First-principles data

Task: estimate the r2SCAN result for YZr2O5Cl (P21/c).
Answer: rigidity modulus 46 GPa and Young's modulus 110 GPa

Task: estimate the r2SCAN+U, scaled to measurement result for Mg3HgS2Cl4 (#12).
Answer: r²SCAN+U emission energy E_em of Mn²⁺ 1.64 eV

Task: estimate the r2SCAN result for BiRhO3 (#161).
Answer: V/N 12.4 A^3/atom

Q: What does r2SCAN give for KNa11Rh6F36 (P1)?
A: The enthalpy of formation is -2.36 eV atom⁻¹.

Q: What does r2SCAN+rVV10 give for Sr2TeBr2 (P-3m1)?
A: The V/N is 34.9 A^3/atom.

Task: estimate the r2SCAN result for Zr2Co3Sn2 (#115).
Answer: crystallographic density D_x 8.32 g cm⁻³, energy relative to competing phases 23 meV atom⁻¹, cohesive energy (E_coh) 4.98 eV atom⁻¹ and total DOS at the Fermi energy 0.47 per eV per atom

Q: What does HSE06 give for β-lead(II) oxide (#57)?
A: The calculated lowest direct bandgap is 3.26 eV.
Experimentally, PbO (P4/nmm) has a smallest direct gap of 2.84 eV (300 K, optical absorption).

Q: What does PBEsol give for the (10-16) face of Sc5Zr5N4 (#164)?
A: The work function Φ is 3.37 eV.

Q: What does HSE06 give for calcite-type scandium borate (#167)?
A: The calculated lowest direct bandgap is 6.30 eV.

Q: What does r2SCAN+rVV10 give for NbO(AsO4) (#85)?
A: The V/N is 12.3 A^3/atom.

Q: What does r2SCAN give for Zr3Nb2MnGe3 (#59)?
A: The rigidity modulus is 74 GPa and the Young's modulus is 187 GPa.

Q: What does r2SCAN give for Sr7Pt7ScGaF48 (#1)?
A: The bulk modulus B_0 is 25 GPa.

Task: estimate the HSE06 result for Magnéli phase tetravanadium heptoxide.
Answer: calculated band gap 2.13 eV
Experiment gives it a band gap of 0.15 eV.

Task: estimate the HSE06 result for Zn2GaF7 (#2).
Answer: calculated band gap 6.61 eV

Task: estimate the HSE06 result for Ba2MgF6 (#139).
Answer: calculated band gap 9.00 eV

Task: estimate the r2SCAN+rVV10 result for Li2MgZnSb2 (#115).
Answer: total magnetic moment per atom 0.00 μB/atom

Q: What does r2SCAN+rVV10 give for Ca3HgTe3Se (#221)?
A: The crystallographic density D_x is 5.46 g cm⁻³, the energy relative to competing phases is 93 meV atom⁻¹, the cohesive energy (E_coh) is 3.69 eV atom⁻¹ and the total DOS at the Fermi energy is 0.17 per eV per atom.

Task: estimate the r2SCAN result for Ca12HgO13 (I4/m).
Answer: bulk modulus B_0 117 GPa

Task: estimate the r2SCAN result for LiIn2AsSe2 (I-4m2).
Answer: ε_∞ (r2SCAN) 7.18

Q: What does r2SCAN+U give for the (010) face of mercury(II) molybdate (#13) (on: cation)?
A: The energy change upon H2O adsorption on a metal or metalloid ion is -0.72 eV, the energy change upon NH3 adsorption on a metal or metalloid ion is -1.13 eV and the ΔΔE_ads(H2O − NH3) at a metal/metalloid ion site is 0.41 eV.

Q: What does r2SCAN give for Nb2MoBC2 (#63)?
A: The rigidity modulus is 206 GPa and the Young's modulus is 507 GPa.

Q: What does r2SCAN, quasi-harmonic to first order give for dicobalt silicide (#62)?
A: The direction-averaged linear expansion coefficient α_L(300 K) computed with the r2SCAN functional is 10.3 ×10⁻⁶ K⁻¹, the mean α_L (r²SCAN, 300–1000 K) is 11.3 ×10⁻⁶ K⁻¹, the average Grüneisen parameter at 300 K (r2SCAN) is 1.96 and the r2SCAN thermal pressure coefficient at 300 K is 6.89 MPa/K.
Measurements on it find a linear thermal expansion coefficient of 9.4 10⁻⁶/K.

Task: estimate the r2SCAN result for sodium orthoniobate (#12).
Answer: crystallographic density D_x 3.87 g cm⁻³, energy relative to competing phases -106 meV atom⁻¹ and cohesive energy (E_coh) 5.07 eV atom⁻¹
In experiments on it, the density is 3.84 g/cm³ (form A, monoclinic, X-ray density, Z = 8, X-ray powder diffraction).

Q: What does r2SCAN give for the (001) face of Cs2KYH6 (#123)?
A: The surface energy σ is 0.27 J/m².

Task: estimate the r2SCAN+U result for Ba2SrLa2Cu2Ti3O15 (Pma2).
Answer: crystallographic density D_x 6.26 g cm⁻³ and energy relative to competing phases 11 meV atom⁻¹

Q: What does r2SCAN+rVV10 give for the (0001) surface of Tl4AlBr3Cl4 (P63)?
A: The surface energy σ is 0.20 J/m².

Task: estimate the r2SCAN result for the (103) face of Ba3Sc2Te2O12 (#115).
Answer: surface energy σ 1.21 J/m²

Q: What does r2SCAN give for ThMn2B2C (I4/mmm)?
A: The bulk modulus B_0 is 137 GPa.

Q: What does r2SCAN+rVV10 give for MgCdZn2Se4 (#160)?
A: The crystallographic density D_x is 4.89 g cm⁻³, the energy relative to competing phases is 31 meV atom⁻¹ and the cohesive energy (E_coh) is 3.10 eV atom⁻¹.

Q: What does r2SCAN+U give for Ba3Mo2O9 (#167) (remark: without LO-TO splitting)?
A: The maximum zone-center phonon frequency (no LO-TO splitting) is 845 cm^-1.

Task: estimate the r2SCAN+rVV10 result for cinnabar mercury telluride (#152).
Answer: bulk modulus B_0 27 GPa
When HgTe (F-43m) is measured, the bulk modulus is 42.2 GPa (quoted from Landolt-Börnstein).

Q: What does r2SCAN give for Sc5SbSe5 (#12)?
A: The total magnetic moment per atom is 0.00 μB/atom.